formula; symmetry; case; method; volume [Å³/atom]; lab value
rock-salt NbC; -; at 6 GPa; GGA-PBEsol; 10.8; NbC (Fm-3m) at ambient pressure: volume 11.16 Å³/atom (diffraction)
AlAg; Pmmn; -; r²SCAN; 16.3; AlAg (R-3m): volume 17.18 Å³/atom (diffraction)
zinc-blende GaAs; F-43m; +1.5% (001) biaxial strain; Tersoff (force field); 23.0; unstrained GaAs (F-43m): volume 22.59 Å³/atom (diffraction)
wurtzite InN; -; +3.6% (0001) biaxial strain; PET-OMat-S (machine-learned potential); 16.8; unstrained InN (P63mc): volume 15.39 Å³/atom (diffraction)
Ru₃TaTi₂; P4/mmm; -; r²SCAN; 14.8; -
HfZr2AlN4; I-4m2; -; SevenNet-l3i5 (machine-learned potential); 11.5; -
antifluorite Na₂S; -; +1.5% (110) biaxial strain; PW91; 24.0; unstrained Na2S (Fm-3m): volume 23.39 Å³/atom (diffraction)
WC-type MoP; -; -; PET-OMAD-S (machine-learned potential); 14.1; volume 14.35 Å³/atom (diffraction)
InBN2; P-4m2; -; MS2; 9.9; -
InScN₂; P4/mmm; -; GGA-PBEsol; 11.9; -
B2 RuTi; -; -; GGA-PBEsol; 14.1; volume 14.47 Å³/atom (diffraction)
AlB2-type MgB2; P6/mmm; -; GGA-PBEsol; 9.5; volume 9.68 Å³/atom (diffraction)
Pt₂Si; I4/mmm; at 6 GPa; GGA-PBEsol; 14.9; Pt2Si (I4/mmm) at ambient pressure: volume 15.49 Å³/atom (diffraction)
NbTaSi; P3m1; -; rVV10; 18.1; -
CaAl6; Pm-3m; -; GGA-PBEsol; 32.7; -
AlPd; P2₁3; -; r²SCAN; 14.4; -
8H-SiC; P63mc; started as P63mc (form 2); RPBE; 10.7; volume 10.34 Å³/atom (8-layer polytype, diffraction)
C54 TiSi₂; Fddd; -1% (001) biaxial strain; GGA-PBEsol; 13.6; unstrained TiSi2 (Fddd): volume 14.14 Å³/atom (diffraction)
L12 Al₃Lu; -; -; GGA-PBE; 18.3; -
B1 CsF; -; -; GGA-PBEsol; 26.4; volume 27.11 Å³/atom (diffraction)
epsilon-ZrH₂; -; at 10 GPa; PET-OMAD-S (machine-learned potential); 8.4; ZrH2 (I4/mmm) at ambient pressure: volume 9.13 Å³/atom (diffraction)
L12 Cu₃Al; Pm-3m; -; GGA-PBEsol; 12.0; -
L12 Ag₃Mg; Pm-3m; -1.6% (001) biaxial strain; GGA-PBE; 17.9; unstrained Ag3Mg (Pm-3m): volume 17.34 Å³/atom (diffraction)
fcc Ir; Fm-3m; -; GGA-PBE; 14.4; volume 14.15 Å³/atom (diffraction)